{"compound": "Ge3 Zr5", "space_group": "P63/mcm, hexagonal", "observed": "a = 7.99 Å", "method": "PBE", "lattice parameter a [angstrom]": 8.101, "c-axis length [angstrom]": 5.627}
{"compound": "FeB-type YPt", "space_group": "Pnma", "method": "vdW-DF-cx", "mean atomic volume [Å^3/atom]": 21.5}
{"compound": "hcp Tm", "space_group": "P63/mmc, hexagonal", "observed": "C33 = 81.5 GPa (ultrasonic velocities at room temperature), C44 = 28.2 GPa (ultrasonic velocities at room temperature)", "method": "LAK", "second-order elastic constant C33 [GPa]": 110, "second-order elastic constant C44 [GPa]": 32.8, "second-order elastic constant C66 [GPa]": 30.6}
{"compound": "chalcopyrite ZnGeP2", "space_group": "I-42d", "observed": "electronic permittivity = 10.07 (chalcopyrite)", "method": "HSEsol", "electronic part of the relative permittivity (εel)": 9.76}
{"compound": "Au2 Nb1", "space_group": "P6/mmm, hexagonal", "method": "PBE0", "enthalpy of formation [eV per atom]": -0.15}
{"compound": "BiCuOSe", "space_group": "P4/nmm", "method": "LAK", "calculated minimum vertical gap between the valence and conduction bands [eV]": 0.57}
{"compound": "Y-124 (Ba2YCu4O8)", "method": "HSE06+D3", "enthalpy of formation [eV per atom]": -1.77}
{"compound": "Y2Fe14B", "space_group": "P42/mnm", "observed": "ordered moment = 2.33 μB (for Fe, 20 K, 8j2 site, neutron diffraction)", "method": "LDA", "Y spin moment [μB]": 0.05, "Fe spin moment [μB]": 1.61, "B spin moment [μB]": 0.03}
{"compound": "fct FePt", "observed": "formation enthalpy = -45.9 kJ/mol (give or take 0.02)", "method": "revPBE", "enthalpy of formation [eV per atom]": -0.25}
{"compound": "F4 Mg1 Sr1", "space_group": "P21, monoclinic", "method": "PBE0", "calculated VBM–CBM gap [eV]": 9.81}
{"compound": "B4 Cr3", "space_group": "Immm, orthorhombic", "observed": "a = 2.952, b = 2.986, c = 13.02 Å (diffraction, on the paper's own axes)", "method": "RPBE", "lattice parameter a [angstrom]": 2.954, "b-axis lattice constant [angstrom]": 2.939, "c-axis length [angstrom]": 13.088}
{"compound": "C40 TaSi2", "observed": "formation enthalpy = -28.5 kcal/mol (hexagonal, 298 K)", "method": "rev-vdW-DF2", "enthalpy of formation [eV per atom]": -0.46}
{"compound": "Ag1 I3 O9 Pd1", "space_group": "P-1, triclinic", "method": "MS2", "enthalpy of formation [eV per atom]": -0.33}
{"compound": "calcite-type CdCO3", "method": "LDA", "second-order elastic constant C33 [GPa]": 113, "second-order elastic constant C44 [GPa]": 39.4, "second-order elastic constant C66 [GPa]": 49.4}
{"compound": "spinel ZnCr2Se4", "observed": "a = 10.443 Å (cubic)", "method": "rVV10", "lattice parameter a [angstrom]": 10.661}
{"compound": "H4 Mg10 O18 Si3", "space_group": "Pnn2, orthorhombic", "observed": "H4 Mg10 O18 Si3 (superhydrous B, Pnnm): formation enthalpy = -9328 kJ/mol (298 K, drop-solution calorimetry)", "method": "RPBE", "enthalpy of formation [eV per atom]": -2.29}
{"compound": "alpha-AlO(OH)", "observed": "volume = 7.38 Å³/atom (diffraction)", "method": "r2SCAN+D3", "mean atomic volume [Å^3/atom]": 7.3}
{"compound": "MnPd", "space_group": "Pm-3m", "observed": "volume = 15.63 Å³/atom (diffraction)", "method": "PBEsol", "mean atomic volume [Å^3/atom]": 13.8}
{"compound": "pyrite FeS2", "space_group": "Pa-3", "system": "on the r2SCAN+D4 structure", "observed": "refractive index = 2.5 (pyrite type, at 496 nm)", "method": "r²SCAN", "remark": "of the electrons alone, at long wavelengths", "RI": 3.89, "n_max − n_min": 0.000}
{"compound": "O3 Pb1 Si1", "space_group": "P2/c, monoclinic", "observed": "formation enthalpy = -273.83 kcal/mol (alamosite)", "method": "r2SCAN+D4", "enthalpy of formation [eV per atom]": -2.41}
{"compound": "foordite SnNb2O6", "observed": "SnNb2O6 (C2/c): a = 17.12 Å (film, 20 nm, X-ray diffraction, on the paper's own axes)", "method": "optB86b-vdW", "lattice parameter a [angstrom]": 17.167, "b-axis lattice constant [angstrom]": 4.899, "c-axis length [angstrom]": 5.584, "∠(a, c) [degrees]": 91.11}
{"compound": "MnB4", "space_group": "P21/c", "observed": "bulk modulus = 254 GPa (monoclinic, Peierls-distorted, synchrotron powder X-ray diffraction in diamond anvil cell)", "method": "revPBE", "bulk modulus B0 [GPa]": 266}
{"compound": "chalcopyrite LiGaTe2", "space_group": "I-42d, tetragonal", "observed": "a = 6.338, c = 11.701 Å (chalcopyrite, 300 K, powder XRD)", "method": "SCAN", "lattice parameter a [angstrom]": 6.351, "c-axis length [angstrom]": 11.843}
{"compound": "rutile NiF2", "observed": "ordered moment = 2 μB (tetragonal, for Ni, 23 K)", "method": "PBEsol", "Ni spin moment [μB]": 1.56}